Task: estimate the PET-OMat-S (machine-learned potential) result for Ca6Ni3Pd2Rh [Immm].
Answer: heat of formation -0.24 eV per atom

Task: estimate the HSEsol result for SrZn$_2$CdGa [I4mm, No. 107].
Answer: calculated electronic band gap 0.00 eV

Q: What does HSE06 give for ordered Sn$_{0.25}$Si$_{0.75}$ [P$\bar{3}$m1, No. 164]?
A: The calculated E$_g$^dir is 0.562 eV.

Q: What does HSE06+D3(BJ) give for GeS$_2$ [P6$_3$mc, No. 186] (on the lattice of TiS2)?
A: The lowest zone-center optical phonon frequency (negative if imaginary) is 39.70 cm^-1.

Task: estimate the PBEsol result for LaAuOSe [P4/nmm, No. 129].
Answer: lowest zone-center optical phonon frequency (negative if imaginary) -64.70 cm^-1

Q: What does SG4 give for In$_5$GaAs$_2$Sb$_4$ [P3m1, No. 156]?
A: The G$_{Hill}$ is 21.66 GPa, the aggregate Young's modulus Y (VRH) is 56.33 GPa, the second-order elastic constant C$_{11}$ is 79.60 GPa, the second-order elastic constant C$_{12}$ is 31.45 GPa, the second-order elastic constant C$_{13}$ is 27.91 GPa and the second-order elastic constant C$_{33}$ is 90.10 GPa.

Q: What does rVV10 give for CdMnSn [P4/nmm, No. 129] (remark: not the ground state)?
A: The electronic density of states near the Fermi level (within about 0.4 eV) is 0.733 states/eV per atom, the highest zone-center phonon frequency of the computed cell is 202.3 cm^-1 and the maximum local spin moment is 3.329 μB.

Q: What does r2SCAN+D3(BJ) give for Be$_2$F$_3$I [Cm, No. 8]?
A: The mean atomic volume is 19.0 Å³/atom.

Q: What does PBEsol give for NaLaOsH$_6$ [F$\bar{4}$3m, No. 216]?
A: The lowest zone-center optical phonon frequency (negative if imaginary) is 137.7 cm^-1, the average ε$_∞$ is 5.460, the orientationally averaged refractive index in the long-wavelength limit is 2.337 and the birefringence Δn (n$_e$ − n$_o$) is 0.000.

Task: estimate the PET-MAD-S 1.6 (machine-learned potential) result for ordered TiIn$_{0.2}$Al$_{0.8}$ [P4/mmm, No. 123].
Answer: second-order elastic constant C$_{44}$ 98.50 GPa, Voigt-Reuss-Hill Poisson ratio ν$_{VRH}$ 0.247, aggregate compressional wave velocity V$_P$ 6.550 km s⁻¹, transverse elastic wave velocity in the polycrystal 3.795 km s⁻¹ and elastic Debye temperature θ$_D$ 490.6 K

Q: What does optB86b-vdW give for half-Heusler TiPtGe [F-43m] (+3% biaxial strain in the (110) plane)?
A: The calculated electronic band gap is 0.61 eV.

Q: What does r2SCAN give for BeZn$_3$S$_4$ [Amm2, No. 38]?
A: The harmonic mean of the directional hole effective masses is 0.478 m_e.

Task: estimate the PBEsol result for Mg$_2$CdC$_3$N$_6$ [C2/m, No. 12].
Answer: average ε$_∞$ 3.825 and orientationally averaged refractive index in the long-wavelength limit 1.956

Q: What does RPA@r2SCAN give for rhombohedral ZnB2GeO6 [No. 148]?
A: The heat of formation is -2.22 eV per atom.

Q: What does r2SCAN give for K$_2$TaBiO$_6$ [Fm$\bar{3}$m, No. 225]?
A: The mean atomic volume is 13.6 Å³/atom.

Task: estimate the BEEF-vdW result for ordered CuSn$_{0.5}$Si$_{0.5}$P$_2$ [I$\bar{4}$, No. 82].
Answer: mean atomic volume 20.1 Å³/atom

Task: estimate the PBEsol result for InAl$_3$N$_3$As [Pm, No. 6].
Answer: K$_0$ 132 GPa

Task: estimate the r2SCAN result for CaLaIr [P3m1, No. 156] (on the lattice of SrLaIr).
Answer: in-plane ρλ product 42.95 10⁻¹⁶ Ω m² and ρ × λ parallel to the c axis 28.44 10⁻¹⁶ Ω m²

Q: What does HSEsol+SOC give for LiF [P6$_3$/mmc, No. 194]?
A: The calculated E$_g$^dir is 9.941 eV.
Experimentally, LiF (Fm-3m) has an optical gap of 12.61 eV (at an unstated temperature).

Q: What does PBEsol give for Mo$_2$Co$_5$NiAl$_4$ [I4/mmm, No. 139]?
A: The mean atomic volume is 11.7 Å³/atom.

Task: estimate the v2-sregTM result for Ba$_2$MgS$_3$ [Immm, No. 71].
Answer: harmonic mean of the directional hole effective masses 0.698 m_e

Q: What does PBEsol give for FeAs2 [Pnnm] (remark: without LO-TO splitting)?
A: The highest-frequency Γ mode without LO–TO splitting is 342 cm^-1.

Q: What does PBEsol+DMFT give for PtCo$_2$NiGe$_2$ [Pmm2, No. 25]?
A: The largest persistent d-electron local moment in the paramagnet is 0.643 μB, the largest instantaneous d-shell magnetic moment is 1.505 μB and the ratio of the quasiparticle effective mass to the band mass is 1.732.

Q: What does DD-RSH-CAM give for ordered TiRhAs$_{0.5}$P$_{0.5}$ [P$\bar{4}$m2, No. 115]?
A: The calculated E$_g$^dir is 1.509 eV.

Q: What does HSE06 give for AuNi2Sn [P4/mmm]?
A: The elastic Debye temperature θ$_D$ is 271.6 K.

Task: estimate the GFN1-xTB (tight binding) result for wurtzite GaN [P6$_3$mc, No. 186] (+1.2% uniaxial strain along [11-20]).
Answer: mean atomic volume 13.0 Å³/atom
As measured, unstrained GaN (P63mc) has a volume of 11.52 Å³/atom (diffraction).

Q: What does SevenNet-l3i5 (machine-learned potential) give for Sc$_3$HfSn$_2$C$_2$ [P3m1, No. 156]?
A: The K$_0$ is 96 GPa.

Task: estimate the SevenNet-0 (machine-learned potential) result for La3GdY4Bi4 [C2/m].
Answer: G$_{Hill}$ 19.27 GPa, aggregate Young's modulus Y (VRH) 51.77 GPa, highest zone-center phonon frequency of the computed cell 123.1 cm^-1, enthalpy of mixing ΔH$_{mix}$ from the I4/mmm end members LaYBi and GdYBi 5.921 meV per atom, Voigt-Reuss-Hill Poisson ratio ν$_{VRH}$ 0.344 and aggregate compressional wave velocity V$_P$ 3.204 km s⁻¹

Q: What does r2SCAN give for MgIrAgIn [F$\bar{4}$3m, No. 216]?
A: The heat of formation is -0.23 eV per atom.

Task: estimate the MS-B86bl result for Ti$_4$AuSnC$_2$ [P$\bar{6}$m2, No. 187].
Answer: mean atomic volume 14.4 Å³/atom

Task: estimate the HSE06 result for half-Heusler ScPtSb (-1% biaxial strain in the (110) plane).
Answer: calculated E$_g$^dir 1.336 eV

Task: estimate the SevenNet-l3i5 (machine-learned potential) result for AgNi$_7$ [P4/mmm, No. 123] (on the lattice of AgCu7).
Answer: lowest zone-center optical phonon frequency (negative if imaginary) 57.62 cm^-1